Calculated properties

Q: What does PBE+D3 give for β-quartz GeO2?
A: The average volume per atom is 16.7 Å3/atom.
When GeO2 (P42/mnm) is measured, the volume is 9.26 Å³/atom (diffraction).

Q: What does PET-OMat-S (machine-learned potential) give for TlYbSSe(11-20) surface in R3m (8.4 Å film)?
A: The γ_surf is 0.51 J/m².

Task: estimate the PBEsol+D3 result for a free-standing 2D crystal of ordered InTe0.5Se0.5 in R3m (2 layers) (remark: doubtful).
Answer: conduction band minimum below the vacuum level 4.42 eV

Q: What does r2SCAN meta-GGA give for Hf4N3 in R3m?
A: The computed energy gap is 0.00 eV.